Compound	Space group	System	Functional	Remark	Highest-frequency Γ mode without LO–TO splitting [cm⁻¹]	expt.
Al₄Ni₅Ti	No. 123	-	MACE-MPA-0 (machine-learned potential)	without LO-TO splitting	331	-
Ca₄LiN₆P₃	No. 229	-	HSE06	without LO-TO splitting	1238	-
orthorhombic lanthanum tantalate	-	+1.5% (100) biaxial strain	r2SCAN	without LO-TO splitting	817	unstrained LaTaO4 (P21/c): highest zone-centre phonon 832 cm⁻¹ (polycrystal, 97.5% dense, infrared reflectivity fit)
BeHgS₃Zn	No. 44	-	PET-OMat-S (machine-learned potential)	without LO-TO splitting	525	-
HfMoP₄Ta₂	No. 156	-	PBEsol	without LO-TO splitting	415	-
L12 CoNi₃	-	-	HISS	without LO-TO splitting	316	-
NiLi	Pm-3m	-	r2SCAN	without LO-TO splitting	447	-
AlPt₂Rh	No. 123	-	optPBE-vdW	without LO-TO splitting	225	-
IrLi₂Sb	No. 216	-	HSE06	without LO-TO splitting	400	-
AlBN₂	No. 6	-	r2SCAN+rVV10	without LO-TO splitting	1424	-
AsScTe	No. 129	-	PBEsol	without LO-TO splitting	232	-
Au₂Si₂Y	No. 139	-	r2SCAN	without LO-TO splitting	485	-
dizirconium carbide	No. 162	-	HSE06	without LO-TO splitting	555	-
GaAl3N3As	P3m1	on the lattice of GaAl3N3Sb	rVV10	without LO-TO splitting	742	-
Ru3RhSn8	P422	+1% biaxial strain in the (100) plane	r2SCAN	without LO-TO splitting	223	-
CuV₃	No. 65	at a pressure of 20 GPa	HSEsol	without LO-TO splitting	316	-
As₅Ga₆InSb₂	No. 44	-	r2SCAN	without LO-TO splitting	266	-
F₂Lu₂OSe	No. 166	-2% (11-20) biaxial strain	r2SCAN	without LO-TO splitting	563	-
AlGa₃O₈Zn₂	No. 166	-	PBEsol	without LO-TO splitting	697	-
AsF₆NS₂	No. 12	-	optB88-vdW	without LO-TO splitting	1474	-
β-cristobalite silica	No. 122	sheared by +2.4% between the [110] and [001] axes	PBEsol	without LO-TO splitting	1110	unstrained SiO2 (rutile (stishovite), P42/mnm): highest zone-centre phonon 967 cm⁻¹ (Raman scattering)
Cl₄Fr₂I₂Mn	No. 139	-0.5% (001) biaxial strain	r2SCAN	without LO-TO splitting	341	-
As₃Ga₆P₂Sb	No. 156	-	r2SCAN	without LO-TO splitting	367	-
AlC₂Nb₄P	No. 187	-	PBEsol	without LO-TO splitting	636	-